1. Ga2O3 (gallium oxide) [No. 206], pressurized to 3 GPa: r²SCAN average volume per atom 9.8 Å^3/atom; vs experiment: Ga2O3 (C2/m) at ambient pressure: volume 10.44 Å³/atom (273 K, diffraction)
2. CsZnAs (cesium zinc arsenide) [No. 129]: BEEF-vdW formation energy per atom -0.40 eV/atom
3. Na2NiO2 (sodium nickel oxide) [No. 166], at the lattice parameters of Ag2NiO2: GGA-PBEsol (remark: without LO-TO splitting) maximum zone-center phonon frequency (no LO-TO splitting) 506 1/cm
4. In2Te (indium telluride) [No. 166], pressurized to 8 GPa: HSE calculated Eg 0.00 eV